Simulation summary

hexagonal WSi2 (P6222), -4.5% biaxial strain in the (0001) plane / PBEsol (remark: without LO-TO splitting) / highest optical phonon frequency at Γ 498 cm^-1; vs measured: WSi2 (I4/mmm): highest zone-centre phonon = 450 cm⁻¹ (film, Raman scattering)
α-tantalum hemicarbide (No. 164), -1.5% (0001) biaxial strain / LDA (remark: without LO-TO splitting) / highest optical phonon frequency at Γ 700 cm^-1
TaTiC2 (No. 123) / PBEsol (remark: without LO-TO splitting) / highest optical phonon frequency at Γ 640 cm^-1
WMoS2Se2 (No. 156), +2% (0001) biaxial strain, out-of-plane dimension fixed / r2SCAN+rVV10 (remark: without LO-TO splitting) / highest optical phonon frequency at Γ 434 cm^-1
Al3Sn (No. 12) / WC (remark: without LO-TO splitting) / highest optical phonon frequency at Γ 309 cm^-1
cubic zirconia (No. 225) / r2SCAN (remark: without LO-TO splitting) / highest optical phonon frequency at Γ 574 cm^-1; vs measured: ZrO2 (monoclinic, P21/c): highest zone-centre phonon = 757 cm⁻¹ (highest Raman-active mode, Raman spectroscopy)
Ga5P4As (No. 82) / r2SCAN (remark: without LO-TO splitting) / highest optical phonon frequency at Γ 389 cm^-1
MgCd2S2Se (No. 156), -1.6% (11-20) biaxial strain / PBEsol (remark: without LO-TO splitting) / highest optical phonon frequency at Γ 351 cm^-1
LiS2O2Cl (Imm2) / PBE+D3(BJ) (remark: without LO-TO splitting) / highest optical phonon frequency at Γ 904 cm^-1
Tl2BC2 (No. 139) / PBEsol (remark: without LO-TO splitting) / highest optical phonon frequency at Γ 1429 cm^-1
SrPI (I4mm) / MACE-MPA-0 (machine-learned potential) (remark: without LO-TO splitting) / highest optical phonon frequency at Γ 402 cm^-1
titanium monoselenide (TiSe) (No. 194) / PBEsol (remark: without LO-TO splitting) / highest optical phonon frequency at Γ 266 cm^-1
orthorhombic chromium monoboride, +2% axial strain in the [010] direction / r2SCAN (remark: without LO-TO splitting) / highest optical phonon frequency at Γ 836 cm^-1
zincblende indium nitride, +3% (111) biaxial strain, out-of-plane dimension fixed / PBE (remark: without LO-TO splitting) / highest optical phonon frequency at Γ 407 cm^-1; vs measured: InN (F-43m): highest zone-centre phonon = 457 cm⁻¹ (film, Raman scattering)
rocksalt vanadium carbide (No. 225) / LDA (remark: without LO-TO splitting) / highest optical phonon frequency at Γ 586 cm^-1
FeV2NbO8 (C2/m) / PET-OMat-S (machine-learned potential) (remark: not the ground state; without LO-TO splitting) / highest optical phonon frequency at Γ 781 cm^-1